Mg4TeSe3 in No. 31 by r2SCAN+rVV10 => bulk modulus 47 GPa
Heusler Ni2ZrIn in No. 225 by GGA-PBEsol => calculated band gap 0.00 eV
RbNa2P in No. 59 by r2SCAN+rVV10 => shear modulus 10 GPa, modulus of elasticity in tension 25 GPa
Ni3Fe2(SeO3)6·2H2O in No. 2 by r2SCAN+U+rVV10 => maximum on-site magnetic moment 3.95 μ_B, magnetization 0.00 T, magnetic energy difference ΔE = E_other − EFM (lowest-energy other order) -18 meV per magnetic atom
YMnAl (001) in No. 74 by r²SCAN => specific surface energy 1.49 J/m^2
magnesite (MgCO3) by r2SCAN+rVV10 => bulk modulus 122 GPa; vs experimental value: bulk modulus = 103 GPa (magnesite)
MgIrF6 in No. 148 by HSE => calculated band gap 2.11 eV
Ti3P in No. 86 by r²SCAN => ρ 4.72 g/cm3, energy relative to competing phases -53 meV atom⁻¹, cohesion energy 5.29 eV atom⁻¹, total DOS at the Fermi energy 0.61 per eV per atom; vs experimental value: density = 4.64 g/cm³ (X-ray)
V3CSb in No. 63 by r²SCAN => average volume per atom 13.7 Å³/atom
Ba2OTe in No. 129 by r²SCAN => bulk modulus 38 GPa
1T-ZrS2 by diffusion Monte Carlo on cohesion (with LDA's fixed nodes, against r2SCAN) => ΔE_coh (DMC − DFT) 0.09 eV atom⁻¹
chalcopyrite ZnSiSb2 by HSE06, with r2SCAN's spin-orbit correction => calculated absorber band gap in the cell 1.02 eV
La11Mg9Ag4 in Cmmm by HSE => calculated band gap 0.00 eV
MnGaB in Cmmm by PBEsol+DMFT at 600 K with a fixed double counting => proportion of states on the magnetic ions at the poorer edge of the DMFT band gap, defined as 0 if the gap is absent or set by a broad band 0.00 %
MgV3O7 in No. 62 by r2SCAN+U => average volume per atom 12.0 Å³/atom
GdTiO3 in No. 62 by r²SCAN => ρ 7.16 g/cm3, energy relative to competing phases 2 meV atom⁻¹, cohesion energy 6.94 eV atom⁻¹
SrSbF5 in No. 57 by r2SCAN+rVV10 => average volume per atom 15.1 Å³/atom; vs experimental value: volume = 15.55 Å³/atom (diffraction)
Cu2MoO5 in No. 12 by r2SCAN+U+rVV10 => heat of formation -1.32 eV atom⁻¹
BeGeP2 in I-42d by AMSET (on r2SCAN's bands) => electron mobility in the cell 727.5 cm2/V·s, μh in the photovoltaic cell 461.3 cm2/V·s
Cu5O2(AsO4)2 in P-1 by r²SCAN => bulk modulus 93 GPa
Mg4ZnO5 in No. 12 by AFQMC on cohesion (with the RPA's size correction) => AFQMC cohesive energy 4.88 eV atom⁻¹, relative correlation contribution to the cohesive energy 32 %
KNa3Mg4F12 in Pm by r²SCAN => ρ 3.10 g/cm3, energy relative to competing phases 17 meV atom⁻¹, cohesion energy 4.59 eV atom⁻¹
Mg2Rh5BeB2 in No. 127 by r²SCAN => shear modulus 97 GPa, modulus of elasticity in tension 250 GPa
LaMnRhSi2 in I-4m2 by r²SCAN => magnetic moment per atom 0.00 μ_B/atom
BiSbTe3 in R3m by rev-vdW-DF2 => calculated lowest direct bandgap 0.12 eV
Co8H in No. 166 by r²SCAN => heat of formation 0.03 eV atom⁻¹
La3ScO6 in R-3 by r²SCAN => ρ 5.62 g/cm3, energy relative to competing phases 43 meV atom⁻¹, cohesion energy 6.99 eV atom⁻¹
Y3Ag (121) in No. 62 by r²SCAN => specific surface energy 1.16 J/m^2
YOs2 in No. 227 by r²SCAN => magnetic moment per atom 0.00 μ_B/atom
Ca2CuZn2P3 in No. 194 by r2SCAN+rVV10 => shear modulus 54 GPa, modulus of elasticity in tension 132 GPa
Mg2ZrO4 in No. 95 by the RPA on the bulk modulus (on r2SCAN's orbitals) => RPA bulk modulus 146 GPa
Li4Ni3Ti3Sb2O16 in No. 12 by r2SCAN+U => heat of formation -2.23 eV atom⁻¹